AlH3 (R-3c), +2% uniaxial strain along [0001], other dimensions held by DFT (r2SCAN) (remark: without LO-TO splitting) → ω_max(Γ) 2037 cm-1
Nb2SSe3 (P3m1, no. 156) by GFN1-xTB (tight binding) (remark: without LO-TO splitting) → ω_max(Γ) 317 cm-1
ZrSiGe2 (P-4m2, no. 115) by DFT (PBEsol) (remark: without LO-TO splitting) → ω_max(Γ) 325 cm-1
BaPbCl6 (R-3m, no. 166) by WC (remark: without LO-TO splitting) → ω_max(Γ) 264 cm-1
NaCl-type LiH, -2% uniaxial strain along [111] by DFT (PBE) (remark: without LO-TO splitting) → ω_max(Γ) 608 cm-1; vs lab value: unstrained LiH (Fm-3m): highest zone-centre phonon = 592.4 cm⁻¹
CsGeClI2 (Pmmm, no. 47) by DFT (PBE) (remark: without LO-TO splitting) → ω_max(Γ) 137 cm-1
CuPt-type InGaAs2, +1% biaxial strain in the (0001) plane by DFT (PBE) (remark: without LO-TO splitting) → ω_max(Γ) 232 cm-1
Heusler MnRh2Ge (Fm-3m, no. 225) by SevenNet-0 (machine-learned potential) (remark: without LO-TO splitting) → ω_max(Γ) 215 cm-1
cadmoselite (CdSe) by PBE+D3(BJ) (remark: without LO-TO splitting) → ω_max(Γ) 186 cm-1
LiC (Immm, no. 71), -0.75% biaxial strain in the (100) plane by DFT (PBE) (remark: without LO-TO splitting) → ω_max(Γ) 1888 cm-1; vs lab value: unstrained LiC (Immm): highest zone-centre phonon = 1872 cm⁻¹ (powder, Raman at room temperature)
PbZnSe2 (R-3m, no. 166) by DFT (PBEsol) (remark: without LO-TO splitting) → ω_max(Γ) 163 cm-1
HfTi7Si8 (Pmmm) by PET-MAD-S 1.6 (machine-learned potential) (remark: without LO-TO splitting) → ω_max(Γ) 393 cm-1